Computed values

Formula  Symmetry  Case  Functional  Remark  Result  experimental value
Au7Sn  Fm-3m  -  DFT-HSE06  -  lowest zone-centre optic mode frequency (negative when imaginary) 35.02 cm^-1  -
ordered Sn0.6Si0.3Ge0.1  R3m  -  DFT-HSE06  -  cell volume per atom 28.9 Å³ per atom  -
cubic aluminum nitride  F-43m  (001) in-plane biaxial strain of +3%  MEAM (force field)  -  cell volume per atom 10.5 Å³ per atom  unstrained AlN (P63mc): volume = 10.43 Å³/atom (diffraction)
hafnium titanium aluminum carbide (Hf2TiAlC4)  Pmmm  -  DFT-r2SCAN  -  ρ(300 K) 28.7 μΩ·cm  -
CuAuCdGeTe4  I-4  on the lattice of CuAuCdSiTe4  revPBE0  -  calculated band gap 1.03 eV  -
AgNi2Ga  P4/mmm  -  DFT (LDA)  doubtful  ⟨vF⟩ 3.476 10⁵ m/s  -
Zr4CuAg  P4/mmm  on the lattice of Zr4AuAg  DFT-PBEsol  -  near-Fermi-level density of states (DOS, window half-width ≈ 0.2 eV) 0.713 states/eV per atom; orientationally averaged unscreened plasma frequency 3.163 eV; ωp (basal plane) 3.272 eV; ħω_p,c 2.935 eV; orientation-averaged ρλ product 18.53 10⁻¹⁶ Ω m²; bulk resistivity × MFP, basal plane 16.23 10⁻¹⁶ Ω m²  -
ordered Hf0.75Ti0.25O2  P-43m  -  DFT-r2SCAN  -  lowest zone-centre optic mode frequency (negative when imaginary) 101.1 cm^-1; average κL at 300 K 4.041 W/m-K; average lattice thermal conductivity of the isotopically pure crystal at 300 K 4.046 W/m-K  -